Computed values

a Pourbaix diagram (r²SCAN, with tabulated energies of ions and oxides) run on potarite (HgPd), pH: 13, window: potential finished: thermodynamic driving force for aqueous decomposition at pH 13 and a potential of 1 V = 0.15 eV per atom, proportion of atoms other than O and H forming aqueous or gaseous species at 1 V and pH 13 = 50 %, Pilling–Bedworth ratio for the O-containing solids formed at pH 13 and 1 V = 0.7, lower bound of the Pourbaix stability window at pH 13 = -0.48 V, upper edge of the electrochemical stability window in pH 13 aqueous electrolyte = 0.93 V
r²SCAN+rVV10 run on RaAg2SiSe4 [I222] finished: atomic volume = 26.7 Å³ per atom
r2SCAN run on BeF4LuO4PZn [Cm, monoclinic] finished: density = 4.77 g/cm^3, E_hull (compound itself excluded from the hull) = 83 meV/atom, atomisation energy per atom = 5.41 eV per atom
HSEsol run on Hg2SSe3Zn2 [C2, monoclinic] finished: magnetic moment per atom = 0.00 μB/atom
r2SCAN run on C25Sc6V24 [P1, triclinic] finished: elastic shear modulus = 162 GPa, modulus of elasticity in tension = 390 GPa
HSE06 with spin-orbit coupling run on AgBi2Ca [P4/nmm, tetragonal] finished: computed E_g = 0.00 eV
r2SCAN run on O3Rh2 [Pbcn, orthorhombic] finished: atomic volume = 10.2 Å³ per atom
HSE06 run on O12RuY6 [R-3, rhombohedral] finished: computed E_g = 1.08 eV
r2SCAN run on Na2O7Ti3(100) surface [P2_1/m, monoclinic], on: anion finished: anion-site hydrogen adsorption energy ΔE_ads = 0.61 eV
HSE06 run on O4PSn [C2/m, monoclinic] finished: atomic volume = 13.6 Å³ per atom
HSE06 run on As16Ge8PbZn7 [P1, triclinic] finished: density = 5.38 g/cm^3, E_hull (compound itself excluded from the hull) = 51 meV/atom
r2SCAN run on BeS [R3m, rhombohedral] finished: E_form = -1.22 eV per atom [experiment: BeS (F-43m): formation enthalpy = -55.8 kcal/mol (298 K)]
r²SCAN+rVV10 run on Mo3Te4 [R-3], (10-11) surface finished: surface energy = 0.44 J/m2
r²SCAN+rVV10 run on Cu2HfI6 [P2_1/c, monoclinic] finished: density = 5.61 g/cm^3, E_hull (compound itself excluded from the hull) = 1 meV/atom, atomisation energy per atom = 3.28 eV per atom
r2SCAN run on α-CaN2Si finished: density = 3.33 g/cm^3, atomisation energy per atom = 5.51 eV per atom
r2SCAN run on Co2InSm [Pmma, orthorhombic] finished: atomic volume = 18.7 Å³ per atom
HSE06 run on Ba3Ga3Ge2O14Pa [P321, trigonal] finished: computed E_g = 5.22 eV
r²SCAN+rVV10 run on Nb4Se8Tl5(001) surface [Pm, monoclinic] finished: surface energy = 0.20 J/m2
HSE06 run on AcCuTe2 [R-3m, rhombohedral] finished: computed E_g = 2.54 eV
DD-r²SCANH with spin-orbit coupling run on AsInO4 [Pbcn, orthorhombic] finished: smallest vertical gap relative to the band gap E_g, both from DD-r2SCANH = 0.02 eV
r²SCAN+rVV10 run on Cl3La3O6Re(10-10) surface [P6_3/m, hexagonal] finished: ionization energy = 4.67 eV
r2SCAN run on Ta12Nb3Hg3N7 [C2/m], (001) surface finished: surface energy = 0.69 J/m2
r²SCAN+rVV10 run on CuIn31P31At [R3m] finished: density = 4.86 g/cm^3, E_hull (compound itself excluded from the hull) = 18 meV/atom
r²SCAN+rVV10 run on Bi8Rh5 [C2/m, monoclinic] finished: elastic shear modulus = 22 GPa, modulus of elasticity in tension = 59 GPa
r2SCAN run on AlFeRuV [F-43m, cubic] finished: atomic volume = 12.4 Å³ per atom
HSE06 run on lammerite (As2Cu3O8) [P2_1/c, monoclinic] finished: computed direct gap E_g^dir = 3.90 eV
r2SCAN run on K3TaNb2O9 [Cmm2] finished: atomic volume = 12.9 Å³ per atom
r2SCAN run on Os2P2Th [Pnma, orthorhombic] finished: density = 13.50 g/cm^3, E_hull (compound itself excluded from the hull) = 14 meV/atom, atomisation energy per atom = 6.69 eV per atom
optB86b-vdW run on 1T-ZrSe2 [P-3m1] finished: E_form = -1.37 eV per atom
PBEsol ΔSCF, scaled to measurement run on CaGe2Li4N6Sr2 [Cm, monoclinic], site: Sr finished: predicted lowest Ce³⁺ 4f → 5d excitation energy = 2.33 eV
r2SCAN run on RbKTa2Te2O12 [C2221], (310) surface (remark: perhaps lowered by a distortion) finished: surface energy = 1.19 J/m2
r²SCAN+rVV10 run on CHf2I2 [P2_1/m, monoclinic] finished: E_form = -0.95 eV per atom